At the r2SCAN level, TaPtGe in P4/nmm, no. 129 (at 4 GPa) shows a lattice constant a of 3.876 Å, a lattice constant c of 6.633 Å, a density of 14.95 g/cm³, a mean distance to the nearest neighbour of 2.591 Å, a shortest distance from Ta to its first shell of neighbours of 2.741 Å and a longest distance from Ta to its first shell of neighbours of 2.859 Å.
At the BLYP level, C14 TiZn2 in P6_3/mmc, no. 194 (under biaxial strain of +1.5% in the (0001) plane) shows a volume of 16 Å³/atom. In the lab, unstrained TiZn2 (P63/mmc) shows a volume of 15.19 Å³/atom (diffraction).
According to PBEsol, Ni4Cu5Sn3 in P3m1, no. 156 has a density of states within about 0.4 eV of the Fermi level of 0.461 states/eV per atom.
At the LDA level, a 2D form of TiSSe (biaxially strained in plane by +3%) (remark: doubtful) shows a density of states within about 0.2 eV of the Fermi level of 0.208 states/eV per atom.
According to LDA, LiGaO2 in P4/mmm (+0.8% uniaxial strain along [001]) has a hole mass (harmonic mean over directions) of 1.127 m_e, an energy relative to the unstrained cell of 0.813 meV/atom and a uniaxial stress, positive in tension of 4.239 GPa.
According to PBEsol, Fe2Pd in P-3m1, no. 164 has a computed band gap of 0.0 eV.
At the PBEsol level, SrCeH6 in R-3m (remark: doubtful) shows a density of states within about 0.2 eV of the Fermi level of 0.339 states/eV per atom and a spin polarisation near the Fermi level of 58.07 %.
According to SevenNet-l3i5 (machine-learned potential), FePtSb in P-62m has a volume of 17 Å³/atom.
According to PBEsol, BiAlO3 in R3m, no. 160 (at 2.5 GPa) has a volume of 11 Å³/atom.
According to SevenNet-0 (machine-learned potential), Ga6AsN5 in P31m, no. 157 (under biaxial strain of +0.8% in the (0001) plane) has an energy relative to the unstrained cell of 0.939 meV/atom and a mean in-plane stress, positive in tension of 1.397 GPa.
According to PBEsol, CoAg2Cu in P2/m, no. 10 (under biaxial strain of +0.8% in the (010) plane) has a density of states within about 0.2 eV of the Fermi level of 0.902 states/eV per atom, a mean Fermi velocity of 3.030 10⁵ m/s, a spin polarisation near the Fermi level of -67.47 %, a largest spin moment on one atom of 1.700 μB and an energy relative to the unstrained cell of 1.061 meV/atom.
According to PET-OMat-S (machine-learned potential), KGdIr2S6 in P4/mmm, no. 123 has a volume of 20 Å³/atom.